crystal	symmetry	system	theory	remark	result	measured
Cu2OSe	P-6m2	-	MACE-MPA-0 (machine-learned potential)	-	volume 13.1 A^3/atom	-
GeSi7	Amm2	-0.5% biaxial strain in the (100) plane	GFN1-xTB (tight binding)	-	E(ε) − E(0) 0.586 meV per atom; mean in-plane stress σ_∥ (positive = tensile) -0.845 GPa	-
Sb2SeTe2	-	sheet	HSEsol	-	theoretical band-gap energy 0.90 eV	-
L11 CuNi	-	-	DFT (r2SCAN)	doubtful	electronic density of states near the Fermi level (within about 0.2 eV) 0.798 states/eV per atom	-
rhombohedral BiAgO₂	#166	-	DFT-PBE	-	volume 18.9 A^3/atom	-
tetragonal Sn₂BiNaO₆	#99	external pressure of 4.5 GPa	DFT-PBE	-	m_e* 0.28 mₑ	-
orthorhombic Bi₂La	#64	ε_biax = +2% in the (010) plane, all other strains zero	DFT-PBEsol	-	E(ε) − E(0) 8.953 meV per atom; mean in-plane stress σ_∥ (positive = tensile) 2.223 GPa	-
YGaN2	P-3m1	-	DFT-PBE	doubtful: it includes the strain energy of another functional's geometry	formation enthalpy -0.73 eV/atom	-
C15 Rh₂La	-	-	DFT (r2SCAN)	doubtful	electronic density of states near the Fermi level (within about 0.2 eV) 0.448 states/eV per atom	-
Mn2Co3Au3	P-4m2	-	PW91	-	net magnetization 1.49 μB/atom	-
orthorhombic MoTaTi₂Si₄	#25	-	DFT (LDA)	-	electronic density of states near the Fermi level (within about 0.2 eV) 0.470 states/eV per atom	-
orthorhombic SiCN₂H₅BrCl₂	#25	external pressure of 2 GPa	rev-vdW-DF2	-	cell length a 5.313 Å; b-axis length 5.646 Å; c-axis lattice parameter 5.525 Å; volumetric mass density 2.244 g/cm^3; average distance from each atom to its closest neighbor 1.499 Å; minimum first-shell distance around C 1.090 Å	-
monoclinic Cd₄SiS₆	#9	+4.5% shear deformation between [010] and [001]	HSE06@PBE	-	theoretical band-gap energy 2.49 eV	unstrained Cd4SiS6 (monoclinic, Cc): band gap 2.75 eV
GaAs	-	isolated sheet	DFT-PBE	-	lowest Γ-point phonon frequency excluding acoustic modes (imaginary reported as negative) -108.1 cm^-1	-
trigonal TiZrHfPb₃O₉	#156	ε_biax = +2% in the (0001) plane, all other strains zero	PBE0	-	theoretical minimum direct band gap 4.784 eV	-
Pd2Si	P63/mmc	at 6 GPa	PET-OMat-S (machine-learned potential)	-	volume 13.9 A^3/atom	Pd2Si (P-62m) at ambient pressure: volume 13.94 Å³/atom (diffraction)
RhCuAl2	P4/mmm	+1% biaxial strain in the (001) plane	DFT-PBEsol	-	lowest Γ-point phonon frequency excluding acoustic modes (imaginary reported as negative) 129.8 cm^-1	-
monoclinic GaAgSeTe	#8	-	DFT (r2SCAN)	-	cell length a 11.81 Å; b-axis length 3.946 Å; c-axis lattice parameter 4.208 Å; volumetric mass density 6.809 g/cm^3; average distance from each atom to its closest neighbor 2.624 Å; β angle of the conventional unit cell 107.2 deg	-
GaSbSeTe2	-	sheet	HSE03	doubtful	ionization potential 4.91 eV	-
hexagonal V₃Ta₂Si	#194	-	PET-OMat-S (machine-learned potential)	-	formation enthalpy -0.34 eV/atom	-
Cs4TiSe4	P-43m	-	DFT (LDA)	-	bulk modulus B 18 GPa	-
rhombohedral SnPbSSe	#160	-	DFT (LDA)	-	theoretical minimum direct band gap 1.137 eV	-
trigonal AlTlPAs	#156	-	DFT (LDA)	-	volume 24.1 A^3/atom	-
Li2TaNbO6	R3	+4.5% biaxial strain in the (0001) plane	DFT-PBE	-	cell length a 5.486 Å; c-axis lattice parameter 14.38 Å; volumetric mass density 5.100 g/cm^3; average distance from each atom to its closest neighbor 1.997 Å; minimum first-shell distance around Ta 1.931 Å; longest Ta–neighbour distance in the first coordination sphere 2.153 Å	-
cubic diamond (C)	-	-0.5% equibiaxial strain in (001)	DFT-PBE	-	E(ε) − E(0) 1.107 meV per atom; mean in-plane stress σ_∥ (positive = tensile) -5.842 GPa	-
Ti3Nb3Al2C4	P-3m1	-1.5% biaxial strain in the (10-10) plane	DFT-PBE	-	volume 12.9 A^3/atom	-
hexagonal Pt₂Si₃	#194	-1.5% equibiaxial strain in (0001)	DFT-PBE	-	volume 15.9 A^3/atom	-
monoclinic ordered Zr₀.₂₅Ti₀.₇₅WSi₂	#6	+1.5% strain along [100], no Poisson relaxation	DFT-PBE	-	electronic density of states near the Fermi level (within about 0.4 eV) 0.642 states/eV per atom; spin polarization near the Fermi level 0.12 %; largest atomic spin magnetic moment 0.123 μ_B; E(ε) − E(0) 2.652 meV per atom; tension-positive uniaxial stress 3.658 GPa	-
trigonal SnTiS₄	#156	external pressure of 0.5 GPa	PBE+rVV10L	-	m_h* (harmonic average over directions) 0.698 mₑ	-
In6P5As	P3m1	-	GFN1-xTB (tight binding)	without LO-TO splitting	highest Γ-point phonon frequency 352 cm^-1	-
PtHfSe₂Te₂	-	isolated sheet, biaxial in-plane strain ε = -1.5%	PET-OMAD-S (machine-learned potential)	-	E(ε) − E(0) 3.860 meV per atom; mean normal membrane stress (tension positive) -1.091 N/m	-
TaRhCo2	P4/mmm	+0.75% biaxial strain in the (100) plane	DFT-PBE	-	lowest Γ-point phonon frequency excluding acoustic modes (imaginary reported as negative) 122.7 cm^-1	-